hybrid DFT (HSE06) gives NbWRhAl [P4mm, no. 99] (remark: doubtful: it includes the strain energy of another functional's geometry) a heat of formation of -0.35 eV atom⁻¹.

optB88-vdW gives ZrNb3C4 [Pmmm, no. 47] a near-Fermi-level density of states (DOS, window half-width ≈ 0.2 eV) of 0.362 states/eV per atom.

HSE06+D3 predicts that Cl [Cmce, no. 64] (under an applied pressure of 8 GPa) (remark: without LO-TO splitting) has a maximum zone-center phonon frequency (no LO-TO splitting) of 548 1/cm. Experiment gives Cl (Cmce) at ambient pressure a highest zone-centre phonon of 540 cm⁻¹ (15 K, Raman spectroscopy).

HSEsol gives VO [P4/nmm, no. 129] (applied [100]–[001] shear of +0.75%) (remark: doubtful: the cell may not be fully relaxed) a lowest zone-center optical phonon frequency (negative if imaginary) of 53.80 1/cm.